Calculated properties

| formula | space group | case | theory | remark | result | experiment |
|---|---|---|---|---|---|---|
| BaCeN₂ | No. 194 | neutral cerium on the barium site (Ce_Ba), 32-atom cell | PBEsol | doubtful: the moment doesn't fit the electron count, so bands are partly filled on this k-mesh | theoretical maximum gap around the Fermi energy 0.720 eV; theoretical E_gap (HOMO-LUMO) 0.000 eV | - |
| K₂SCl₄Br₂(101) slab | No. 87 | 22.7 Å film | HSE06 | - | CBM depth below vacuum 4.0 eV | - |
| Cu₃AuInSb | No. 160 | - | PET-MAD-S 1.6 (machine-learned potential) | doubtful: the cell and its end members may not have kept one structure | E_mix (ref. Cu₄InSb and Au₄InSb, both F4̄3m) -18.62 meV atom⁻¹ | - |
| ordered In₀.₇₅Ga₀.₂₅P | No. 160 | neutral vacant gallium site (Va_Ga) (site 1 of 2), 48-atom cell | HSE06 | - | theoretical maximum gap around the Fermi energy 0.720 eV; theoretical E_gap (HOMO-LUMO) 0.000 eV | In0.75Ga0.25P (P63mc): band gap = 1.6 eV (nanostructure, 10 K, photoluminescence assigned to band-to-band emission) |
| Mo₆Ni₇(101̄1) slab | No. 166 | 8.0 Å film | r2SCAN+rVV10 | - | N(E) within ~0.2 eV of EF 1.204 states/eV per atom | - |
| MgGa₂HfO₆ | No. 146 | substitutional lithium impurity at the magnesium site (Li_Mg), 1 in 4 | optPBE-vdW | - | M_tot per cell 0.999 μ_B; highest spin moment of any atom 0.118 μ_B | - |
| CaWO4 | I41/a | V substituting for Ca, 1 in 8 | HSE06 | - | theoretical maximum gap around the Fermi energy 3.001 eV; theoretical E_gap (HOMO-LUMO) 3.001 eV; M_tot per cell 3 μ_B; highest spin moment of any atom 2.409 μ_B | - |
| La₃Al₂Ge₄ | No. 12 | - | PBEsol | - | volume per atom 23 Å³ per atom | - |
| B2 IrAl | No. 221 | substitutional titanium impurity at the aluminum site (Ti_Al), 1 in 16 | r2SCAN | - | unit-cell parameter a 3.001 Å; avg. dopant–NN distance (8 neighbors) 2.608 Å; ΔV/V (per-atom volumes) 0.770 % | - |
| Mg₄SnSeS₂Te₂ | No. 6 | - | WC | doubtful: it includes the strain energy of another functional's geometry | E_mix (ref. Mg₄SnS₃Te₂ and Mg₄SnSe₃Te₂, both R3m) 1.817 meV atom⁻¹ | - |
| Ti₅P₃ | No. 193 | - | TM | - | N(E) within ~0.4 eV of EF 0.836 states/eV per atom | - |
| AgAl | No. 12 | - | vdW-DF3-opt1 | - | N(E) within ~0.4 eV of EF 0.264 states/eV per atom | - |
| Sr₂In₂O₅ | - | slab model of the (100) surface, about 14 Å thick (on the ordered crystal's own axes), with Ba for the outermost Sr | HISS | - | CBM depth below vacuum 1.2 eV | - |
| In5Ga2AlN8 | P3m1 | - | PBEsol | - | theoretical E_gap (HOMO-LUMO) 0.176 eV | - |
| YCo2Ga2 | Cmme | Ti substituting for Y, 1 in 6 | MACE-MPA-0 (machine-learned potential) | - | substitution energy 1.4 eV | - |
| Ta₄Pt | No. 87 | substitutional palladium impurity at the platinum site (Pd_Pt), 1 in 5 | MS1 | - | N(E) within ~0.4 eV of EF 0.762 states/eV per atom | - |